Calculated properties

## cinnabar-type HgSe [P3121], (10-10) surface, 13.5 Å film
DFT (r2SCAN) results
IP: 6.03 eV
lab value: HgSe (F-43m): ionisation energy = 5.8 eV (photoelectric threshold)

## corundum-type indium(III) oxide, (0001) face, 7.3 Å film
DFT-PBEsol results
nearest-neighbor distance averaged over all atoms: 2.068 Å
film thickness (nucleus to nucleus): 4.911 Å
shortest interatomic distance: 1.993 Å

## ordered Sn0.5Ge0.5O2 [Cmmm], (100) face, 6.5 Å film
HSE06@PBE results
theoretical bandgap energy: 2.70 eV

## MoSi2C3 [P3m1], neutral C-on-Si antisite defect (site 1 of 4), 48-atom cell, from the pure elements
DFT-PBEsol results
ΔEf: 3.79 eV

## Pd3Ni4 [R-3m]
SevenNet-l3i5 (machine-learned potential) results
heat of formation: 0.07 eV per atom

## ordered Zr0.5Ti0.5O2 [C2/m], (110) face, 3.7 Å film
DFT (LDA) results
theoretical minimum direct energy gap: 3.733 eV
lab value: bulk Zr0.5Ti0.5O2 (alloy, Pbcn): band gap = 3.65 eV (diffuse reflectance at room temperature)

## MnP-type PdGe [Pnma], (010) surface, 3.6 Å film
r2SCAN+rVV10 results
electronic DOS in a window of about ±0.4 eV centered on the Fermi energy: 0.520 states/eV per atom

## ordered Mg0.5Cd0.5I2 [C2/m], sheet, 1 layer
PET-OMat-S+D3(BJ) (machine-learned potential) results
energy of cleavage: 0.21 J/m2